Simulation summary

Task: estimate the r²SCAN+D4 result for F substituting for O (site 2 of 4) in CaZn3O4 [R3m] (25% F) (remark: doubtful).
Answer: M$_{tot}$ per cell 0.186 μB and maximum atom-resolved spin moment 0.031 μB

Task: estimate the DFT-PBEsol result for the (100) surface of NbMo2 [Fmmm] (6.3 Å film).
Answer: work function Φ 3.89 eV

Q: What does r²SCAN+D3(BJ) give for WS$_3$ [P4/ncc]?
A: The average volume per atom is 23.9 A^3/atom.

Task: estimate the PET-OMAD-S (machine-learned potential) result for the neutral sulfur vacancy (VS) in tetragonal SiS$_2$ [I$\bar{4}$2d] (30-atom cell, Si-rich).
Answer: ΔE$_f$ 1.10 eV

Task: estimate the DFT-r2SCAN result for Al$_4$Ga$_4$P$_3$N$_5$ [I$\bar{4}$2m] (remark: doubtful: so small a gap may close between the k-points).
Answer: calculated VBM–CBM gap 0.08 eV

Task: estimate the DFT-r2SCAN result for a manganese-for-iron substitution (MnFe) (next to 4 Co, 4 Ni and 4 Pt) in Ni$_2$PtCo$_3$Fe$_2$ [Pmmm] (25% Mn).
Answer: average DOS within approximately ±0.4 eV of the Fermi level 0.686 states/eV per atom, DOS spin polarization near E$_F$ -55.28 %, M$_{tot}$ per cell 26.42 μB and maximum atom-resolved spin moment 3.549 μB

Task: estimate the DFT-PBE result for an isolated sheet of YF (remark: doubtful).
Answer: average DOS within approximately ±0.4 eV of the Fermi level 1.072 states/eV per atom

Task: estimate the HSE06+D3(BJ) result for In3Sb2As [P3m1].
Answer: calculated VBM–CBM gap 0.00 eV

Task: estimate the DFT-PBEsol result for the ZnSiCS (11$\bar{2}$0) surface [R3m] (8.2 Å film).
Answer: surface formation energy 0.99 J/m2

Q: What does DFT-PBE give for the Nb$_2$CN (10$\bar{1}$0) surface [P$\bar{3}$m1] (5.2 Å film)?
A: The calculated VBM–CBM gap is 0.00 eV.

Task: estimate the DFT-PBE result for a neutral S-on-Fe antisite in marcasite FeS2 [Pnnm] (under +2% of biaxial strain in the (001) plane, 24-atom cell).
Answer: mean outward relaxation of the nearest neighbours around the defect 0.157 Å and displacement d$_{max}$ of the most displaced host atom 0.163 Å

Q: What does DFT-PBE give for the rock salt ScN (001) surface [Fm$\bar{3}$m] (13.6 Å film)?
A: The average nearest-neighbor distance ⟨d$_{NN}$⟩ is 2.216 Å, the distance between the top and bottom atomic planes of the slab is 11.19 Å and the smallest interatomic separation is 2.184 Å.

Task: estimate the WC result for the ordered Ga$_{0.5}$Al$_{0.5}$N (11$\bar{2}$0) surface [R3m] (4.7 Å film).
Answer: CBM depth below vacuum 4.07 eV

Task: estimate the rigid-ion Morse (force field) result for CoNiTi2O6 [R3] (remark: not the ground state).
Answer: average volume per atom 10.5 A^3/atom

Task: estimate the DFT-r2SCAN result for the (10-10) surface of Cd2SSe [P63mc] (3.7 Å film).
Answer: ionization energy 5.83 eV

Q: What does DFT-PBE give for O substituting for F (10-fold site) in NaYF4 [R-3m] (6.25% O)?
A: The M$_{tot}$ per cell is 0.999 μB and the maximum atom-resolved spin moment is 0.653 μB.

Task: estimate the rigid-ion Morse (force field) result for Mg2TiGeO6 [R3].
Answer: average volume per atom 10.2 A^3/atom

Experiment gives Mg0.5Zn0.5O (alloy, P63mc) a band gap of 4.5 eV (film).
Q: What does HSE06@PBE give for the ordered Mg$_{0.5}$Zn$_{0.5}$O (11$\bar{2}$0) surface [P3m1] (6.6 Å film)?
A: The calculated VBM–CBM gap is 3.91 eV.

Task: estimate the DFT-r2SCAN result for the CsNC (010) surface [Amm2] (14.4 Å film).
Answer: average nearest-neighbor distance ⟨d$_{NN}$⟩ 1.868 Å, distance between the top and bottom atomic planes of the slab 11.76 Å and smallest interatomic separation 1.170 Å

Task: estimate the rSCAN result for the CrSi2-type TaGe$_2$ (0001) surface (13.6 Å film).
Answer: average DOS within approximately ±0.2 eV of the Fermi level 0.588 states/eV per atom

Q: What does DFT-PBEsol give for a tellurium-for-iodine substitution (TeI) in a sheet of MgBrI (1 in 12)?
A: The M$_{tot}$ per cell is 1 μB and the maximum atom-resolved spin moment is 0.306 μB.

Measurements on TaNO (P21/c) find a = 4.967, b = 5.035, c = 5.183 Å (baddeleyite (monoclinic), 300 K, powder XRD, on the paper's own axes).
Q: What does DFT-PBE give for baddeleyite-type TaNO?
A: The unit-cell edge length a is 5.010 Å, the unit cell dimension b is 5.068 Å, the unit-cell parameter c is 5.224 Å, the volumetric mass density is 10.72 g/cm3, the average nearest-neighbor distance ⟨d$_{NN}$⟩ is 2.039 Å and the β (conventional cell) is 99.78 deg.

Q: What does MACE-MPA-0 (machine-learned potential) give for the Pd$_2$CaSi$_2$ (100) surface [I4/mmm] (8.3 Å film)?
A: The surface formation energy is 1.02 J/m2.

Task: estimate the PET-OMat-S (machine-learned potential) result for the Al$_2$Ga (001) surface [I4/mmm] (5.9 Å film).
Answer: surface formation energy 0.84 J/m2